Simulation summary

[r²SCAN+rVV10] rhombohedral La2H5 (R-3m): V/N = 13 Å³/atom
[r2SCAN] tetragonal Rb2OsRe2O12 (I4_1/a): V/N = 20 Å³/atom
[r²SCAN+rVV10] GaAlSe2 (R3m): V/N = 25 Å³/atom
[HSE06] rhombohedral CaPoO3 (R3c): V/N = 16 Å³/atom
[r²SCAN+D4] orthorhombic Cu3Ga3Se4Br4 (I222): V/N = 24 Å³/atom
[r²SCAN+rVV10] tetragonal ordered In0.5Al0.5I2 (I4_1/a): V/N = 40 Å³/atom
[HSE06+D3] Mg2TeI2 (R-3m): V/N = 29 Å³/atom
[r2SCAN] tetragonal Na7Te2F3 (P4/mmm): V/N = 20 Å³/atom
[PBE] tetragonal KI4 (P4/mcc): V/N = 48 Å³/atom
[r2SCAN] tetragonal RbInBr2F2 (P4/mmm): V/N = 26 Å³/atom
[r2SCAN] cubic AcPt3 (Pm-3m): V/N = 20 Å³/atom
[r²SCAN+rVV10] hexagonal germanium telluride (GeTe) (P6_3mc): V/N = 37 Å³/atom; vs measured: GeTe (Fm-3m): volume 26.81 Å³/atom (diffraction)
[r2SCAN] Mo3P (I-42m): V/N = 14 Å³/atom; vs measured: volume 14.46 Å³/atom (173 K, diffraction)
[r2SCAN] CsVO3 (Pbcm): V/N = 19 Å³/atom; vs measured: volume 19.11 Å³/atom (diffraction)
[r2SCAN] monoclinic Ba2Tl3Ga (P2/m): V/N = 32 Å³/atom
[r2SCAN] tetragonal LaAc2Bi3Te2 (I4/mmm): V/N = 37 Å³/atom